DFT results

At the DD-r²SCANH with spin-orbit coupling level, ilmenite-type TiSnO3 (R-3) shows a calculated band gap Eg of 2.33 eV. Experimentally, it has a band gap of 1.82 eV (powder, diffuse reflectance).

According to our DFT code (r²SCAN), GaAs, doped with 10^19.3 cm⁻³ C, grown at 500 °C with anion share 0.2 and 10^−1 bar of hydrogen, annealed at 400 °C (remark: in holes, at the solubility limit) has a base-10 logarithm of the doping limit per cm³ of 12.99.

At the r²SCAN hyperfine tensor level, NV⁻ in diamond with cap Si and side Si at (+2, −2, −1.5)% strain shows a dipolar coupling constant b for ¹³C on site C1 of 24.9 MHz.

At the HSE06, with the vacuum from r²SCAN+rVV10 level, the (001) surface of CuAu-ordered CuAlSe2 (P-4m2) shows an ionization energy I from DFT-HSE06 of 5.29 eV and an EA (HSE06, most stable surface) of 3.19 eV.

According to HSE (25% exact exchange in Si, 33% in Ge) defect energies with mass action, Ga-doped Ge with a doping level of 10^20.05 cm⁻³ and a growth temperature of 900 °C has a log10 of the p-type carrier density in 1/cm³ of 20.05.

According to r2SCAN, K4Ti2PO4F9 (P21/c) has a crystal density of 2.80 g cm⁻³, a formation energy with respect to competing phases of -15 meV atom⁻¹ and a cohesive energy of 5.05 eV atom⁻¹.

At the r²SCAN+rVV10 level, BeBaSe2 (C2/c) shows a crystal density of 5.01 g cm⁻³, a formation energy with respect to competing phases of 63 meV atom⁻¹ and a cohesive energy of 4.49 eV atom⁻¹.

According to r2SCAN, Ir5Mg2GeB2 (P4/mbm) has a V/N of 12.9 A^3/atom.

According to HSE06, SnSr3Se4 (R-3m) has a calculated min. direct gap of 2.07 eV.

At the r²SCAN+rVV10 level, PtS-type platinum(II) oxide shows a ΔHf of -0.41 eV atom⁻¹. Experiment gives it a formation enthalpy of -71.18 kJ/mol, or -0.3689 eV/atom (298 K).

At the r2SCAN level, the (103) surface of AcMgSi (P4/nmm) shows an electron work function of 2.78 eV.

At the HSE06 level, strontium magnesium molybdate (I4/m) shows a calculated band gap Eg of 3.56 eV. Measurements on Sr2MgMoO6 (I4/m) find a band gap of 2.7 eV (powder, diffuse reflectance).

At the r2SCAN level, PbCuLa (P63/mmc) shows a V/N of 25.9 A^3/atom.

At the r2SCAN level, the ZnPd2Ba2(11-1) surface (C2/c) shows an E_surf of 0.49 J m⁻².

At the PBE level, the tetragonal Ni2BaAs2(101) surface (I4/mmm) (spin-paired calculation) shows an E_surf of 0.63 J m⁻².

According to DD-RSH-CAM with spin-orbit coupling, zinc-blende ZnS has a calculated difference between the lowest direct and fundamental band gaps (E_dir − Eg) in DD-RSH-CAM of 0.00 eV.

At the r²SCAN+rVV10 level, chromium oxybromide (Pmmn) shows a crystal density of 4.73 g cm⁻³, a formation energy with respect to competing phases of 63 meV atom⁻¹ and a cohesive energy of 4.49 eV atom⁻¹.

According to r2SCAN, ThCu2Si2 (I4/mmm) has a crystal density of 8.35 g cm⁻³, a formation energy with respect to competing phases of -77 meV atom⁻¹, a cohesive energy of 5.21 eV atom⁻¹ and a DOS at EF of 0.27 per eV per atom.

According to PBE, PdCu4 (P42/m) has a net spin moment of 0.00 μ_B/atom.

According to HSE06 defect energies with PBEsol corrections, Cu2O:N ([N] = 10^15 cm⁻³, growth temperature 650 °C, anion share 0) (remark: an upper limit) has a log10(compensating charge concentration [cm^-3]) of 12.

According to r2SCAN, hexagonal yttrium oxysulphide (P-3m1) has a K0 of 127 GPa.

According to RPBE, the CuZrSiAs(001) surface (P4/nmm) has a H adsorption energy (RPBE) of -0.40 eV, a N adsorption energy (RPBE) of 0.78 eV and a difference in energy of adsorption (H minus N) at the GGA-RPBE level of -1.18 eV.

According to r2SCAN, Rh3AsTe3 (Cm) (no spin) has a V/N of 21.0 A^3/atom.

At the VASP (PBEsol) level, GaAs:Zn ([Zn] = 10^20.46 cm⁻³, growth temperature 900 °C, anion share 0.72) shows a log10 of the p-type carrier density in 1/cm³ of 20.46, a log₁₀ of the solubility C_sol in cm⁻³ of 20.86 and a dopant supersaturation of -0.282 eV.

According to HSE06, Ge3SiO8 (P21/c) has a calculated band gap Eg of 4.34 eV.

At the r2SCAN level, AuErH (R-3m) shows a crystal density of 11.78 g cm⁻³, a formation energy with respect to competing phases of 182 meV atom⁻¹ and a DOS at EF of 0.27 per eV per atom.

At the r2SCAN level, NbYSi (P4/nmm) shows a maximum local magnetic moment of 0.22 Bohr magnetons, a magnetization of 0.13 T, a modulus of the electron spin polarization P(EF) of 31 % and a magnetic energy difference ΔE = E_other − EFM (lowest-energy other order) of 8 meV per magnetic atom.

At the r2SCAN level, Ni2GaGe2Sb (R-3m) shows a V/N of 17.2 A^3/atom.

According to HSE06, Rb2Ge2O3 (I213) has a calculated min. direct gap of 2.57 eV.

According to band alignment in G0W0 (on r²SCAN's bands), the thorium nitride fluoride(0001) surface (R-3m) has a G0W0 ionization potential of 4.92 eV and an electron affinity χ at the G_0W_0 level of 1.09 eV.

At the an optimally tuned hybrid (PBE-based, with a spin-orbit correction) level, TlK3I4 (Pm-3m) shows a calculated difference between the minimum direct gap and the fundamental gap with the optimally tuned hybrid functional of 0.00 eV.

According to r2SCAN, Ta2AlLi7O10 (P-1) has a V/N of 8.9 A^3/atom.